Calculated properties

Calculations on Cr5N6Ta (P-6m2, No. 187) with PBE yield an average volume per atom of 8.6 Å³/atom.

With PBE+D3(BJ), we obtain for Cd2SeTe (R3m, No. 160) ((0001) plane strained biaxially by -2%) an average volume per atom of 31.3 Å³/atom.

Calculations on CdCu2O4Zn (P4/mmm, No. 123) with PBEsol yield an average volume per atom of 10.4 Å³/atom.

Calculations on Co4GeSi3 (R3, No. 146) with PET-OMat-S (machine-learned potential) yield an average volume per atom of 11.3 Å³/atom.

Calculations on Co2NiSn2 (P3m1, No. 156) with PBE yield an average volume per atom of 15.8 Å³/atom.

Calculations on L12 Rh3Ta (Pm-3m, No. 221) with MACE-MPA-0 (machine-learned potential) yield an average volume per atom of 14.9 Å³/atom. In the lab, it shows a volume of 14.38 Å³/atom (diffraction).

Calculations on AlCoCu (Pm, No. 6) (P = 7.5 GPa) with PBE yield an average volume per atom of 11.8 Å³/atom.

Calculations on KO6ScTi2 (I-42m, No. 121) (P = 12 GPa) with PBEsol yield an average volume per atom of 10.3 Å³/atom.

Calculations on SSeZn2 (P3m1, No. 156) (P = 3 GPa) with PET-OMat-S+D3(BJ) (machine-learned potential) yield an average volume per atom of 20.2 Å³/atom.

Calculations on BFeNi (Amm2, No. 38) (uniaxially strained by +1% along [001]) with PBE yield an average volume per atom of 8.9 Å³/atom.

Calculations on GeSiC2 (R3m) (+1% biaxial strain in the (11-20) plane) with optB88-vdW yield an average volume per atom of 11.6 Å³/atom.

With PET-OMAD-S (machine-learned potential), we obtain for Li2NbO6Ta (R3, No. 146) ((0001) plane strained biaxially by -1.2%) an average volume per atom of 10.3 Å³/atom.

With PET-OMAD-S (machine-learned potential), we obtain for zinc-blende scandium mononitride an average volume per atom of 14.2 Å³/atom. In the lab, ScN (Fm-3m) shows a volume of 11.39 Å³/atom (diffraction).

With PBE, we obtain for Ag5AuSn2 (Pmm2) an average volume per atom of 19.4 Å³/atom.

With CHGNet 0.3.0 (machine-learned potential), we obtain for molybdenum monoarsenide (MoAs) (I41md, No. 109) an average volume per atom of 16.5 Å³/atom.

Calculations on Mo2Re (Fmmm, No. 69) ((001) plane strained biaxially by -2%) with PBEsol yield an average volume per atom of 14.7 Å³/atom.